Q: What does mBJ give for NaYS2 (R-3m)?
A: The computed bandgap energy is 3.2 eV.
Experimentally, NaYS2 (R-3m) has a band gap of 4.01 eV (doped, band edge in photoluminescence excitation).

Q: What does vdW-DF-cx give for tetragonal Al-Nb-Ru compound Al<sub>2</sub>NbRu<sub>3</sub> (No. 123) (remark: doubtful: it includes the strain energy of another functional's geometry)?
A: The E<sub>form</sub> is -0.6 eV/atom.

Task: estimate the DFT-r2SCAN result for tetragonal HfSiC<sub>2</sub> (No. 115) ((001) plane strained biaxially by -2%).
Answer: unit-cell parameter a 3.234 Å, c-axis length 4.874 Å, mass per unit volume 7.511 g/cc, ⟨d<sub>NN</sub>⟩ 1.979 Å, shortest Si–neighbor distance in the first coordination shell 1.928 Å and maximum first-shell bond length around silicon 1.928 Å

Task: estimate the PET-OMAD-S (machine-learned potential) result for rhombohedral rhodium aluminide (No. 166).
Answer: B<sub>0</sub> 190 GPa